Computed values

- MoCr7 (I4/mmm), -1% biaxial strain in the (001) plane: DFT (PBEsol) V/N 11.6 Å³/atom
- strontium palladium antimonide SrPdSb (P-6m2, #187): rev-vdW-DF2 (remark: without LO-TO splitting) highest Γ-point phonon frequency 188 cm⁻¹
- lanthanum bismuth aluminum oxide LaBiAl2O6 (Imm2, #44), -1.5% uniaxial deformation along [100]: RS-DDH+SOC calculated min. direct gap 4.804 eV
- titanium nitride Ti4N3 (Cmmm, #65), -0.75% uniaxial deformation along [010]: r2SCAN meta-GGA maximum distance from Ti to its first-shell neighbors 2.119 Å, mean lateral strain ε_lat 0.248 %
- aluminium arsenate (AlAsO4) (I-4, #82): DD-r2SCANH calculated min. direct gap 9.394 eV
- TaZnAg (P4/nmm): DFT (PBEsol) calculated band gap 0.00 eV
- Na2HgSiSSe3 (Cm, #8): DFT (PBEsol) ΘD (elastic) 174.2 K
- Zn3PBrI2 (Pm): r2SCAN meta-GGA static εr 9.0
- MgSbSe2I (C2/m, #12), -1.6% uniaxial deformation along [100]: r2SCAN meta-GGA maximum distance from I to its first-shell neighbors 2.842 Å, mean lateral strain ε_lat 0.355 %
- iridium tin selenide IrSnSe4 (C2/m, #12), (100) in-plane biaxial strain of -0.8%: r2SCAN+D3(BJ) maximum distance from Sn to its first-shell neighbors 2.712 Å, ε⊥ (normal to the (100) plane) 0.606 %
- cobalt tin germanide CoSnGe (F-43m, #216): DFT (PBEsol) density of electronic states g(E) within roughly 0.4 eV on either side of the Fermi level 0.603 states/eV per atom, highest Gamma-point phonon wavenumber of the calculated cell 220.2 cm⁻¹, E_mix (ref. CoSn2 and CoGe2, both Fm-3m) 49.72 meV per atom
- Pd3Au intermetallic (I4/mmm, #139), 8 GPa: DFT (PBEsol) density of electronic states g(E) within roughly 0.2 eV on either side of the Fermi level 1.524 states/eV per atom, mean carrier speed at the Fermi energy 2.564 10⁵ m/s
- potassium mercury oxide K6Hg3O (C2/m, #12): DFT-LDA (remark: doubtful: it includes the strain energy of another functional's geometry) formation energy from the elements -0.50 eV atom⁻¹
- ScGe2TaO6 (Amm2, #38): RS-DDH calculated min. direct gap 4.729 eV
- BaAg2As2 (I4/mmm): WC V/N 23.0 Å³/atom; vs expt.: volume = 23.02 Å³/atom (295 K, diffraction)
- In3GaNP2As (Pm): HSE06 hybrid DFT calculated band gap 0.00 eV